Crystal  Space group  Theory  Bulk modulus B [GPa]  experimental value
rock-salt InN  Fm-3m, No. 225  PW91  160  bulk modulus = 170 GPa
InGaCu2O4  P-3m1, No. 164  DFT-PBEsol  146  -